According to HSE06+D3(BJ), HfTi2Se6 in P-31c (remark: doubtful) has a calculated band gap of 0.35 eV.
At the EAM (force field) level, Ti4CoCu8Al3 in P4/mmm, tetragonal (under 8 GPa) shows a volume of 13.2 Å³ per atom.
At the rVV10 level, C12H12Br2Cl2CuN2 in P-1 (-1.5% biaxial strain in the (001) plane) shows a largest spin moment on one atom of 0.477 μB.
According to r2SCAN+SOC, MgZnSnAl2 in I4mm, tetragonal has a density of states within about 0.2 eV of the Fermi level of 0.325 states/eV per atom.
At the DFT-LDA level, W3Se2Te4 in P3m1 (-1.6% uniaxial strain along [1-100]) shows a calculated smallest direct gap of 0.405 eV.
At the LAK level, Mg3TaS4 in Cmmm, orthorhombic shows a calculated band gap of 0.00 eV.
According to rSCAN, V4Fe2NiPtSn4 in I-4, tetragonal (remark: doubtful: it includes the strain energy of another functional's geometry) has a formation energy of -0.10 eV per atom.
According to HSE06 hybrid DFT, LaB4C4 in P-6m2, hexagonal ((0001) plane strained biaxially by -1.2%) has a density of states within about 0.2 eV of the Fermi level of 0.300 states/eV per atom.
At the DFT-LDA level, beta-SnSe in Cmcm (+3% biaxial strain in the (001) plane, other dimensions held) (remark: doubtful: the gap is so narrow that the bands may be inverted) shows an electron effective mass of 0.21 electron masses.
According to LAK, FrRb2VTe4 in I-42m, tetragonal has a hole mass (harmonic mean over directions) of 0.859 m_e.
According to SevenNet-l3i5 (machine-learned potential), Ba2SbBr in R-3m, rhombohedral has a shear modulus (Hill average) of 9.50 GPa, a Young's modulus (Hill average) of 25.64 GPa, an elastic constant C11 of 40.63 GPa, an elastic constant C12 of 20.08 GPa, an elastic constant C13 of 24.50 GPa and an elastic constant C33 of 36.45 GPa.
At the PET-OMat-S (machine-learned potential) level, W4IrRh3 in Fmm2, orthorhombic (remark: without LO-TO splitting) shows a highest zone-center phonon of 236 cm⁻¹.
At the vdW-DF2 level, Mg2SiS4 in P-3m1 shows a calculated band gap of 2.27 eV.
According to GGA-PBEsol, Cd3Zn3Se5Te in P3m1 (+1.6% biaxial strain in the (0001) plane) has a volume of 26.7 Å³ per atom.
At the MACE-MPA-0 (machine-learned potential) level, Co4PtPd2Ni3 in P4mm, tetragonal shows a lowest optical phonon at the zone centre (negative if imaginary) of 53.64 cm⁻¹.
According to r2SCAN+D3(BJ), NaTiSe4 in P2_1/c, monoclinic ((010) plane strained biaxially by +1%) has a volume of 24.0 Å³ per atom. Experiment gives unstrained NaTiSe4 (P21/c) a volume of 23.86 Å³/atom (diffraction).